Simulation summary

Calculations on wurtzite InN [#186] with PBE0 yield a theoretical energy band gap of 1.25 eV. Measurements on it find a band gap of 0.7 eV (approximate). With PBE+D3, we obtain for a neutral gallium interstitial (Ga_i) in AlGa4InN6 [#156] (relative to the pure elements, supercell of 36 atoms) (remark: doubtful: it includes the strain energy of another functional's geometry) a defect formation enthalpy ΔH_f of 5.34 eV. With WC, we obtain for an ordered AlP0.5Sb0.5(11-20) slab [#160] (10.3-Å-thick slab) a VBM depth below vacuum of 4.86 eV. Calculations on Pt4Ni2Si3 [#38] with MACE-MPA-0 (machine-learned potential) yield a cell volume per atom of 14.0 Å³/atom. Calculations on neutral lithium on the silicon site (Li_Si) (next to 3 Li and 4 Si) in ZnLi2Si3 [#8] (relative to the pure elements, supercell of 24 atoms) with DFT-PBE yield a defect formation enthalpy ΔH_f of 0.27 eV. With DFT-PBE, we obtain for a bcc In(001) slab (13.3-Å-thick slab) a vacuum work function of 3.78 eV. In experiments on In (I4/mmm), the work function is 4.12 eV. With DFT-PBE, we obtain for a neutral missing tungsten atom (V_W) in Rh3W [#194] (+1% biaxial strain in the (0001) plane, 24-atom supercell) a D(E) averaged from about 0.4 eV below to about 0.4 eV above E_F of 0.892 states/eV per atom. With DFT-PBEsol, we obtain for the (110) surface of WNi4 [I4/m] (4.0 Å film) a vacuum work function of 4.69 eV.